First-principles data

Cs4HfSnCl12 (R-3m), +1.5% biaxial strain in the (10-10) plane by HSE06@PBE -> calculated minimum vertical band gap 4.335 eV
orthorhombic GeO4Ti (Cmmm, no. 65) by PBEsol0 -> calculated minimum vertical band gap 3.553 eV
tetragonal NaORb (P4/nmm, no. 129) by DFT-PBEsol -> calculated minimum vertical band gap 0.976 eV
rhombohedral GaIn3O6 (R3, no. 146), biaxial ε∥ = -2%, (0001) plane by HSE06@PBE -> calculated minimum vertical band gap 3.088 eV
trigonal SSeZn2 (P3m1, no. 156), ε_[11-20] = -0.75%, uniaxial by WC -> calculated minimum vertical band gap 1.212 eV
zinc-blende SiGe (F-43m) by GW (G0W0@PBE) -> calculated minimum vertical band gap 2.141 eV
GaAlAs2 (R3m), on the lattice of GaAlP2 by HSE06@PBE -> calculated minimum vertical band gap 2.192 eV
Mo2SSe2Te (P3m1), at 6 GPa by PBE+D3(BJ) (remark: doubtful: the gap is so narrow that the bands may be crossed or inverted) -> calculated minimum vertical band gap 1.051 eV
trigonal SSeZr (P3m1, no. 156) by DFT (LDA) -> calculated minimum vertical band gap 1.107 eV
trigonal CdMg2O4Zn (P3m1, no. 156), +2% (11-20) biaxial strain, out-of-plane dimension fixed by HSE06@PBE -> calculated minimum vertical band gap 2.333 eV
WMoS3Se (Cm), +6.75% shear strain between [001] and [010] by PBE0@PBE -> calculated minimum vertical band gap 2.830 eV
LaYS3 (P3m1), +0.5% uniaxial strain along [11-20] by GW (G0W0@PBE) -> calculated minimum vertical band gap 3.084 eV; vs experimental value: unstrained LaYS3 (P21/m): band gap 2.0 eV (at an unstated temperature)
rhombohedral Al4InP5 (R3m, no. 160), ε_[0001] = -1%, uniaxial by SCAN -> calculated minimum vertical band gap 2.429 eV
BiTeI, sheet, -0.75% biaxial strain in its plane by HSE06@PBE -> calculated minimum vertical band gap 2.520 eV
tetragonal KLaO6Sn2 (P4/mmm, no. 123), at p = 10 GPa by PBE0@PBE -> calculated minimum vertical band gap 5.218 eV
Zn5Se4Te (I-4m2) by hybrid DFT (HSE06) -> calculated minimum vertical band gap 2.077 eV